Computed values

crystal & space group & system & measured & method & remark & result \\
\hline
Al$_{2}$NiFe & P4/mmm & - & - & HSE & - & electronic density of states near the Fermi level (within about 0.2 eV) 0.217 states/eV per atom; avg. Fermi velocity v$_{F}$ 8.078 10⁵ m/s \\
tetragonal zircon VBiO$_{4}$ & I4$_{1}$/amd & uniaxially strained by +0.75% along [001] & unstrained VBiO4 (I41/amd): volume = 14.63 Å³/atom (diffraction) & DFT-LDA & - & volume per atom 14.0 Å³/atom \\
Ti5W4 & P-3m1 & - & - & GGA-PBEsol & - & calculated electronic band gap 0.00 eV \\
Sr2TeI2 & P-3m1 & - & - & PET-OMat-S+D3(BJ) (machine-learned potential) & - & volume per atom 41.2 Å³/atom \\
Cu$_{4}$NiRh$_{5}$ & P3m1 & with the lattice vectors of Co$_{5}$NiCu$_{4}$ & - & r²SCAN & - & electronic density of states near the Fermi level (within about 0.2 eV) 1.000 states/eV per atom \\
ordered Cd$_{0.2}$Mg$_{0.8}$Se$_{0.6}$Te$_{0.4}$ & Cm & - & - & MACE-MPA-0 (machine-learned potential) & - & lowest ω$_{opt}$(Γ) (< 0 if imaginary) 37.05 cm-1 \\
Pd3InSn2 & P-6m2 & at 3 GPa & - & LAK & - & electronic density of states near the Fermi level (within about 0.2 eV) 0.415 states/eV per atom \\
CoCuAl & I4mm & at 8 GPa & - & HSE & - & calculated electronic band gap 0.00 eV \\
GaZnAu$_{6}$ & P$\bar{6}$m2 & - & - & SCAN & - & calculated electronic band gap 0.00 eV \\
Pb$_{2}$MoS$_{4}$Se$_{2}$ & P$\bar{3}$m1 & - & - & rev-vdW-DF2 & doubtful: it relaxed to a cell whose proportions differ from the given one's by over 8% & volume per atom 22.6 Å³/atom \\
Mn$_{2}$Hf$_{2}$N & Cmmm & - & - & optB86b-vdW & - & electronic density of states near the Fermi level (within about 0.2 eV) 0.778 states/eV per atom; electron spin polarization in an energy window around E$_{F}$ -43.48 %; largest local magnetic moment (spin contribution) 2.328 μB \\
WLi$_{4}$O$_{5}$ & I4 & - & - & GGA-PBEsol & - & volume per atom 8.8 Å³/atom \\
MnMoO4 & C2/c & - & - & SCAN+rVV10 & not the ground state & largest local magnetic moment (spin contribution) 4.443 μB \\
Fe$_{2}$RhRuP$_{4}$ & Pm & - & - & MACE-MPA-0 (machine-learned potential) & - & formation energy per atom -0.58 eV per atom \\
BaSiTe3 & C2/m & - & - & PET-OMat-S (machine-learned potential) & without LO-TO splitting & highest optical phonon frequency at Γ 373 cm-1 \\
Mn4AuC2As & P-6m2 & - & - & r²SCAN & - & formation energy per atom -0.11 eV per atom \\